crystal	space group	system	expt.	functional	remark	result
rhombohedral Sn5Ge2Pb3	R3m	-	-	MACE-MPA-0 (machine-learned potential)	-	volume 35.2 Å³/atom
hexagonal VPtAl intermetallic	P6_3/mmc	ferromagnetic configuration	-	PBEsol	-	lattice constant a 4.353 Å; lattice constant c 5.155 Å; density 10.72 g/cm³; mean distance to the nearest neighbour 2.535 Å
monoclinic potassium cerium silver sulfide (K2CeAg2S4)	C2/m	-3% axial strain in the [001] direction	-	r2SCAN	-	longest distance from Ce to its first shell of neighbours 2.780 Å; mean transverse strain 0.742 %
orthorhombic Cr3Fe5 intermetallic	Cmmm	-	-	optPBE-vdW	doubtful	volume 11.0 Å³/atom
triclinic C22H12S4	P-1	-	-	rVV10	doubtful: the cell isn't fully relaxed	computed smallest direct gap 1.577 eV
tetragonal CoCs5SeO2	P4/mmm	-	-	HSE06	-	largest spin moment on one atom 1.915 μB
Ba4Bi2S	I4/mmm	at 4.5 GPa	-	r2SCAN	-	hole mass (harmonic mean over directions) 0.534 m_e
AgCNS	C2/c	-	AgCNS (C2/c): band gap 3.4 eV (powder, nanostructure, diffuse reflectance)	N12-SX	-	computed band gap 3.44 eV
hexagonal elemental antimony	P6_3/mmc	-	-	HSE06	doubtful: it relaxed to a cell whose proportions differ from the given one's by over 8%	density of states within about 0.2 eV of the Fermi level 0.532 states/eV per atom; mean Fermi velocity 14.60 10⁵ m/s
CFN	Pmmn	-	-	LDA	doubtful: it relaxed to a cell whose proportions differ from the given one's by over 8%	computed smallest direct gap 6.106 eV
monoclinic gold tin indium antimonide (AuSn4InSb4)	P2	-	-	rev-vdW-DF2	doubtful: it includes the strain energy of another functional's geometry	energy of formation 0.13 eV/atom
LaCoSn6	P4/mmm	-	-	PBEsol	without LO-TO splitting	top optical phonon 169 cm-1
YCoGeSi	Cmcm	-	-	PBEsol+DMFT	-	computed band gap 0.00 eV
rhombohedral PdCu2Zn2 intermetallic	R-3m	using the PdAu2Zn2 cell parameters	-	PBEsol	-	density of states within about 0.2 eV of the Fermi level 0.280 states/eV per atom
triclinic C6H4F8N2O6	P-1	-	-	r2SCAN+D3(BJ)	doubtful	hole mass (harmonic mean over directions) 5.846 m_e
In4GaN2As3	Cm	-	-	PET-OMAD-S (machine-learned potential)	-	elastic Debye temperature 264.2 K